DFT results

At the HSE06, on the structure from r2SCAN, of the electrons alone, at long wavelengths level, Bi2FeS4 [Pnma] shows a birefringence Δn of 0.534 and a refractive index of 3.218.

At the r²SCAN level, monoclinic EuB2S4 [P21/c, #14] shows a volume of 18.6 A^3/atom. Experimentally, EuB2S4 (P21/c) has a volume of 18.42 Å³/atom (diffraction).

At the r²SCAN level, orthorhombic Mn5GeSi2 [Amm2, #38] shows a K0 of 142 GPa.

According to r2SCAN+U, triclinic Li5Ti2V3O10 [P-1, #2] (remark: the magnetic order is undecided) has a net spin moment of 0.10 Bohr magnetons per atom.

According to r2SCAN+rVV10, monoclinic As4S4 [C2/c, #15] has a net spin moment of 0.00 Bohr magnetons per atom.

At the Boltzmann equation in r2SCAN level, rhombohedral KZn4Sb3O12 [R3, #146] shows a fraction of the phonon thermal conductivity carried by interband tunneling at 300 K (r2SCAN BTE) of 5.61 %, a r2SCAN Boltzmann-transport lattice thermal conductivity anisotropy (highest/lowest direction) at 300 K of 1.14, a lowest directional κL at 300 K (r2SCAN) of 5.07 W m⁻¹ K⁻¹, a r2SCAN BTE mode-averaged phonon linewidth normalized by frequency at 300 K of 1.51 % and an average lattice thermal conductivity at 300 K from the Boltzmann transport equation with r2SCAN of 5.30 W m⁻¹ K⁻¹.

At the r2SCAN, quasi-harmonic to first order level, LaNi2P2 [P4/nmm] shows an αV/3 at 300 K (r2SCAN) of 13.7 ppm/°C, an average linear thermal expansion coefficient from 300 to 1000 K calculated with r2SCAN of 14.5 ppm/°C, a thermodynamic Gruneisen parameter γth at T = 300 K from the r2SCAN meta-GGA of 2.202 and a thermal pressure coefficient αK_T at 300 K calculated with r²SCAN of 5.47 MPa/K.

According to r²SCAN, orthorhombic Pa3B2C4 [Immm, #71] has a mass density of 10.94 g/cm³, an E_compound − E_competing phases of -29 meV per atom, a cohesive energy of the solid of 7.48 eV atom⁻¹ and a DOS(EF) of 0.41 per eV per atom.

At the r²SCAN level, monoclinic SrGeSe2 [P21/c, #14] shows a net spin moment of 0.00 Bohr magnetons per atom.

At the r2SCAN with the coupling to phonons level, orthorhombic TiIrGe [Pnma, #62] shows an electronic specific heat coefficient γ calculated with r2SCAN of 11.21 mJ/(mol K²).

At the Meep, on r2SCAN with the gap of HSE06 level, Rb2NiAuO4 [Amm2] shows a wire grid polarizer contrast ratio at 248 nm of 4.2 dB and a wire-grid transmission for the passed polarisation at 248 nm of 83 %.

According to r²SCAN, orthorhombic BaTi4O9 [Pmmn, #59] has a mass density of 4.50 g/cm³, an E_compound − E_competing phases of 9 meV per atom and a cohesive energy of the solid of 6.68 eV atom⁻¹. Experiment gives BaTi4O9 (Pmmn) a density of 4.522 g/cm³ (orthorhombic, calculated from X-ray cell).

At the Boltzmann equation in r2SCAN, with K's mass set to 2 level, KGaSb4 [Pnma] (temperature: 300, mass of: K, mass: 2.0) shows an average lattice thermal conductivity at 300 K (BTE, r2SCAN) with the atomic mass of one element changed of 2.89 W m⁻¹ K⁻¹, a largest principal value of the r2SCAN BTE lattice thermal conductivity tensor at 300 K with the mass of one element artificially altered of 6.06 W m⁻¹ K⁻¹, a κ_lat along the lowest-conductivity axis (T = 300 K, BTE, r²SCAN, mass of one atomic species changed) of 1.25 W m⁻¹ K⁻¹, a lattice thermal conductivity anisotropy κ_max/κ_min at 300 K with one element's mass changed (BTE, r2SCAN) of 4.84, a r2SCAN BTE isotope-pure κph at T = 300 K, averaged over directions, with one element assigned a different mass of 2.93 W m⁻¹ K⁻¹ and an average frequency-normalised phonon broadening at 300 K from Boltzmann transport in r2SCAN with a modified mass for one element of 2.60 %.

According to r²SCAN, CaBeO2 [P3121] has a κL along the highest-κ direction at 300 K (r2SCAN, BTE) of 10.54 W m⁻¹ K⁻¹.

According to r²SCAN, hexagonal CeNi2Al [P63/mmc, #194] has a net spin moment of 0.00 Bohr magnetons per atom.

According to r2SCAN+rVV10, Ag2ZnSiTe4 [I-4] has a heat of formation of -0.20 eV atom⁻¹.

According to r²SCAN, rhombohedral HfTi2N2 [R-3m, #166] has a mass density of 8.26 g/cm³, an E_compound − E_competing phases of 53 meV per atom and a DOS(EF) of 0.31 per eV per atom.

According to r²SCAN, half-Heusler HfPdSn [F-43m, #216] has a shear modulus of 65 GPa and a tensile modulus of 167 GPa.

According to r2SCAN, harmonic, hexagonal Mg2TaAlB8 [P6/mmm, #191] has a lowest optical phonon frequency ω_opt(Γ) in r2SCAN (< 0 if imaginary) of 88 cm⁻¹, a highest Γ-point phonon frequency without LO-TO splitting (r2SCAN) of 924 cm⁻¹, a lowest r2SCAN vibrational frequency among modes that double the unit cell (negative for an imaginary mode) of 35 cm⁻¹, a r²SCAN minimum phonon frequency (negative if imaginary, otherwise set to 0) of 0 cm⁻¹, a maximum phonon frequency (r2SCAN) of 934 cm⁻¹ and a r2SCAN phonon frequency averaged over all modes of 510 cm⁻¹.

According to HSE, trigonal MgCd2O3 [P-3m1, #164] has a volume of 11.8 A^3/atom.

At the r2SCAN+U level, triclinic CuNbO3F [P-1, #2] shows a heat of formation of -2.35 eV atom⁻¹.

According to r²SCAN, orthorhombic Ac2Hg5 [Ibam, #72] has a shear modulus of 13 GPa and a tensile modulus of 35 GPa.

According to derived from AMSET without the carriers' screening of phonons (r2SCAN's bands fitted to HSE06's, with spin-orbit coupling), and from the phonons' Boltzmann equation (r2SCAN+rVV10), tetragonal ordered Mg0.25Cd0.5Zn0.25Se [I-4, #82] has a figure of merit zT at 600 K and optimal electron doping, with κl scaled from its 300 K value of 0.090.

At the r2SCAN+rVV10 level, orthorhombic CuS2 [Pnnm, #58] shows a volume of 16.1 A^3/atom. As measured, CuS2 (P21) has a volume of 15.46 Å³/atom (293 K, diffraction).